First-principles data

crystal & space group & case & measured & functional & remark & result \\
\hline
potassium zirconium tungsten oxide (K$_2$ZrWO$_6$) & P4/mmm, no. 123 & - & - & GGA-PBE & doubtful & near-Fermi-level density of states (DOS, window half-width ≈ 0.4 eV) 0.079 states/eV per atom \\
ordered AlIn$_{0.5}$Ga$_{1.5}$AsN$_2$ & P1, no. 1 & - & - & PET-MAD-S 1.6 (machine-learned potential) & - & G$_{Hill}$ 71.39 GPa; E$_{Hill}$ 181.3 GPa; Γ-point frequency of the computational cell's topmost phonon branch 690.5 cm-1; mixing energy relative to Al$_2$InGa$_3$As$_6$ and Al$_2$InGa$_3$N$_6$ in the P31m structure 203.2 meV/atom; VRH Poisson's ratio 0.270; polycrystalline longitudinal elastic wave velocity v$_l$ 6.436 km/s \\
ordered Hf$_{0.25}$Zr$_{0.5}$Ti$_{0.25}$O$_2$ & Fmm2, no. 42 & Cl replacing O (Cl$_{O}$) (4-fold site), 1 in 16 & - & r²SCAN & - & total spin magnetic moment of the cell 1 μ_B; largest local spin magnetic moment μ$_{spin}$ 0.853 μ_B \\
Li2RhPtGa4 & R-3m & (10-10) surface, 6.3 Å film & - & GGA-PBE & - & near-Fermi-level density of states (DOS, window half-width ≈ 0.2 eV) 0.457 states/eV per atom \\
chalcopyrite ZnGeAs$_2$(110) surface & - & 4.1 Å film & - & optB86b-vdW & - & ionization potential 5.48 eV \\
HfGeO$_4$ & P2$_1$/m, no. 11 & - & HfGeO4 (I41/a): volume 10.34 Å³/atom (diffraction) & MACE-MPA-0+D3(BJ) (machine-learned potential) & - & volume per atom 11.2 A^3/atom \\
ordered Sn$_{0.5}$Si$_{0.25}$Ge$_{0.25}$O$_2$ & Immm, no. 71 & - & - & rSCAN & - & directionally averaged hole effective mass (harmonic mean) 1.348 m₀ \\
indium gallium arsenide (InGa$_2$As$_3$) & P3m1, no. 156 & (11$\bar{2}$0) facet, 8.4 Å film & - & WC & - & electron affinity (EA) 3.85 eV \\
calcium nitride (CaN$_2$) & I4/mmm, no. 139 & - & - & r²SCAN & doubtful & heat of formation -0.65 eV atom⁻¹ \\
ordered Sc$_{0.5}$Al$_{0.5}$N(10$\bar{1}$0) surface & R$\bar{3}$m, no. 166 & 3.5 Å film & - & DFT-LDA & - & ionization potential 4.62 eV \\
Ag & - & (001)-oriented film, about 10 Å thick & - & GGA-PBE & - & work function 4.20 eV \\
BC8 Si(110) surface & - & 7.1 Å film, hydrogen-capped & - & GGA-PBE & - & electron affinity (EA) 3.58 eV \\
ordered HgS$_{0.8}$Te$_{0.2}$ & I$\bar{4}$m2, no. 119 & Bi replacing Te (Bi$_{Te}$), 1 in 5 & - & HSE03 & doubtful & total spin magnetic moment of the cell 1 μ_B \\
Ga4AsSb3 & Cm & (010) surface, 10.6 Å film & bulk GaAs0.25Sb0.75 (alloy, F-43m): band gap 0.68 eV (polycrystal, 300 K, optical) & r²SCAN & - & calculated band-gap energy 0.76 eV \\
chalcopyrite CuGaSe$_2$(110) surface & - & 5.9 Å film & - & MACE-MPA-0 (machine-learned potential) & - & specific surface energy 0.30 J/m^2 \\
hafnium phosphide (HfP) & Fm$\bar{3}$m, no. 225 & - & - & GGA-PBE & - & heat of formation -1.23 eV atom⁻¹ \\
3R-WS$_2$ & - & freestanding sheet, 2 layers & - & vdW-DF & - & energy of cleavage 0.36 J/m^2 \\
CoNiGeSi(010) surface & Pmc2$_1$, no. 26 & 5.8 Å film & - & GGA-PBE & - & near-Fermi-level density of states (DOS, window half-width ≈ 0.2 eV) 0.447 states/eV per atom \\
SiO2 & P6322 & neutral O vacancy (site 2 of 2), 36-atom cell, Si-rich & - & GGA-PBEsol & - & energy of formation 1.08 eV \\
ordered In$_{0.25}$Ga$_{0.75}$Te & I422, no. 97 & - & - & optB86b-vdW & doubtful: it includes the strain energy of another functional's geometry & mixing energy relative to InTe and GaTe in the I4/mcm structure -16.08 meV/atom \\
ordered TiMo$_{0.75}$W$_{0.25}$CN & P3m1, no. 156 & - & - & MACE-MPA-0 (machine-learned potential) & - & second-order elastic constant C$_{44}$ 26.29 GPa; Γ-point frequency of the computational cell's topmost phonon branch 489.3 cm-1; mixing energy relative to TiWCN and TiMoCN in the P3m1 structure 2.355 meV/atom; VRH Poisson's ratio 0.384 \\
WSeTe & Pm, no. 6 & freestanding sheet, 2 layers & - & PBE+D3(BJ) & - & ionization potential 4.73 eV \\
Hf3S5Se & Cm & sheet, 2 layers & bulk Hf3S5Se (alloy, P-3m1): band gap 1.73 eV (300 K, optical absorption edge) & vdW-DF-cx & - & calculated band-gap energy 0.83 eV \\
ordered CdTe$_{0.5}$S$_{0.5}$ & P$\bar{4}$m2, no. 115 & neutral native Te interstitial (Te$_{i}$), 32-atom cell, from the pure elements & - & DFT-LDA & doubtful: it includes the strain energy of another functional's geometry & energy of formation 0.59 eV \\
ScAlO3 & R3m & (11-20) surface, 6.4 Å film & - & SevenNet-l3i5+D3(BJ) (machine-learned potential) & - & specific surface energy 1.66 J/m^2 \\
GeSiCSn & R3m, no. 160 & Bi replacing Ge (Bi$_{Ge}$) (3-fold site), 1 in 8 & - & GGA-PBE & - & near-Fermi-level density of states (DOS, window half-width ≈ 0.4 eV) 0.207 states/eV per atom \\
Sn$_3$S$_2$Se & P$\bar{3}$m1, no. 164 & neutral antisite Sn on the S sublattice (Sn$_{S}$), 24-atom cell & - & GGA-PBEsol & - & calculated energy gap between occupied and unoccupied states 0.000 eV \\
GeSe & - & freestanding sheet & - & GGA-PBE & - & directionally averaged hole effective mass (harmonic mean) 0.211 m₀ \\
ordered Hf$_{0.4}$Zr$_{0.2}$Ti$_{0.4}$N & C2/m, no. 12 & Mo replacing Ti (Mo$_{Ti}$), 1 in 6 & - & r²SCAN & - & near-Fermi-level density of states (DOS, window half-width ≈ 0.4 eV) 0.353 states/eV per atom \\
kyanite (Al$_2$SiO$_5$) & P$\bar{1}$, no. 2 & Ga replacing Si (Ga$_{Si}$) (site 2 of 2), 1 in 4 & - & r²SCAN & - & ΔE$_{sub}$ 5.61 eV \\
calcium gallium carbide (CaGa$_2$C$_2$) & P2/m, no. 10 & (110) facet, 10.2 Å film & - & GGA-PBE & - & near-Fermi-level density of states (DOS, window half-width ≈ 0.2 eV) 0.240 states/eV per atom \\
hafnium titanium carbide (Hf$_2$TiC$_3$) & P$\bar{3}$m1, no. 164 & Mo replacing Ti (Mo$_{Ti}$), 1 in 4 & - & GGA-PBEsol & - & near-Fermi-level density of states (DOS, window half-width ≈ 0.4 eV) 0.236 states/eV per atom \\